Computed values

BaPtSi3 [I4mm] by GGA-PBEsol -> formation energy -0.71 eV/atom
monoclinic ordered Mg0.5Cd0.25Hg0.25S0.75Se0.25 [Pm] by EV93 -> computed smallest direct gap 1.766 eV
trigonal Mg3Hg3Se5Te [P3m1] by GGA-PBEsol -> volume 28.5 Å³/atom
monoclinic intermetallic W10AgAu [C2/m], in the Ta10AgAu lattice by GGA-PBEsol (remark: without LO-TO splitting) -> highest zone-center phonon frequency 178 cm-1
triclinic ordered SbTeSe0.5S0.5 [P-1] by GGA-PBEsol -> shear modulus (Hill average) 11.61 GPa, Young's modulus (Hill average) 29.71 GPa, highest zone-centre vibration of the computed cell 304.2 cm⁻¹, energy of mixing from SbTeSe and SbTeS in the C2/m structure 2.256 meV/atom, Poisson's ratio (Hill average) 0.279, longitudinal speed of sound in a polycrystal 2.536 km/s
rhombohedral InGa4N2As3 [R3m], external pressure of 1.5 GPa by GGA-PBEsol -> computed band gap 0.00 eV
orthorhombic yttrium manganese nickel germanide (Y2Mn3NiGe4) [C222] by PET-OMat-S (machine-learned potential) -> formation energy -0.54 eV/atom
orthorhombic Ag2GeS2Te [Imm2] by r²SCAN -> density 5.256 g/cm³, mean distance to the nearest neighbour 2.391 Å, lattice constant a 4.136 Å, lattice constant b 12.02 Å, lattice constant c 6.103 Å, mean distance from the Ge site to its 2 nearest neighbours 2.200 Å
tetragonal scandium nitride (Sc4N3) [I4/mmm] by r²SCAN -> formation energy -1.86 eV/atom
trigonal CrSeTe [P3m1] by LDA -> density of states within about 0.2 eV of the Fermi level 0.597 states/eV per atom, mean Fermi velocity 3.876 10⁵ m/s, spin polarisation near the Fermi level 57.24 %, largest spin moment on one atom 2.454 μB
hexagonal GaBr2I [P63/mmc], (11-20) in-plane biaxial strain of -1% by r²SCAN -> computed smallest direct gap 1.451 eV
Ru [Fm-3m] by LDA -> volume 13.1 Å³/atom; vs observed: Ru (P63/mmc): volume = 13.55 Å³/atom (diffraction)